Calculations on cubic FeHfSe (#216) (+2.4% uniaxial strain along [111]) with PET-OMAD-S (machine-learned potential) yield an energy relative to the unstrained cell of 3.768 meV/atom and a uniaxial stress, positive in tension of 3.180 GPa. Calculations on LaNiO3 (R-3c) with WC yield a magnetic moment of 0.09 μB/atom. Calculations on trigonal CuInO2 (copper indium oxide) (#156) with LDA yield a volume of 13.2 Å³/atom. When CuInO2 (R-3m) is measured, the volume is 13.60 Å³/atom (diffraction). Calculations on trigonal AgCo2 (#164) with r²SCAN yield a volume of 13.1 Å³/atom.